Simulation summary

La2OS2 (Pnma), (010) surface, 4.1 Å film
functional: PBE+D3(BJ)
EA: 2.40 eV

CsCl-type RuAl
functional: PBEsol
average volume per atom: 13.2 Å³/atom
measured: volume 13.39 Å³/atom (diffraction)

orthorhombic-II ZrO2
functional: PBEsol
average volume per atom: 9.9 Å³/atom
measured: ZrO2 (P21/c): volume 11.88 Å³/atom (diffraction)

Fe2Mn (#139)
functional: PBEsol
remark: doubtful
net magnetization: 0.69 μB/atom

CoAuSi2 (#26), (010) slab, 6.0 Å thick
functional: PET-OMat-S (machine-learned potential)
specific surface energy: 1.18 J m⁻²

SbGaSe2Te, 2D sheet
functional: HSE06@PBE
remark: doubtful
VBM depth below vacuum: 4.55 eV

B3AlP2As2 (#8), (010) slab, 8.5 Å thick
functional: PBE
remark: doubtful: it includes the strain energy of another functional's geometry
specific surface energy: 0.84 J m⁻²

W2Mo2Ge3Si5 (#6), neutral point defect Si_W (next to 4 Ge and 6 Si), 24-atom host supercell
functional: PBEsol
D(E) averaged from about 0.4 eV below to about 0.4 eV above E_F: 0.330 states/eV per atom

WMoS2Se2 (#156), neutral point defect V_S (site 4 of 4), 36-atom supercell, elemental reference states
functional: r2SCAN+D3(BJ)
formation enthalpy: 3.69 eV

W3Ge2Si4 (C2/m), (010) surface, 4.6 Å film
functional: PBEsol
average nearest-neighbor distance ⟨d_NN⟩: 2.517 Å
film thickness (nucleus to nucleus): 3.883 Å
shortest nearest-neighbor distance: 2.459 Å

SnSi3Ge4 (#38), point defect Al_Sn, 1-in-4 doping, with -2% equibiaxial strain parallel to (001)
functional: GFN1-xTB (tight binding)
calculated electronic gap between occupied and empty levels: 0.000 eV

tetragonal WSi2 (I4/mmm), (110) surface, 4.6 Å film
functional: PBEsol
remark: doubtful: it includes the strain energy of another functional's geometry
specific surface energy: 2.51 J m⁻²

SnGeSi6 (#8)
functional: LDA
transverse wave speed c_T in a polycrystalline solid: 4.058 km s⁻¹
Debye temperature Θ_D from the average sound velocity: 483.1 K

α-Sn (Fd-3m), (111) surface, 3.8 Å film, hydrogen-capped
functional: PBEsol
calculated E_gap: 0.68 eV
measured: bulk Sn (α, Fd-3m): band gap 0.0 eV (300 K)

chalcopyrite BeSnP2
functional: PBEsol
unit-cell parameter a: 5.372 Å
unit-cell edge length c: 10.82 Å
ρ: 4.034 g/cm³
average nearest-neighbor distance ⟨d_NN⟩: 2.259 Å
shortest nearest-neighbor distance: 2.174 Å

InScO3 (#12), (001) slab, 19.7 Å thick
functional: optB88-vdW
EA: 4.03 eV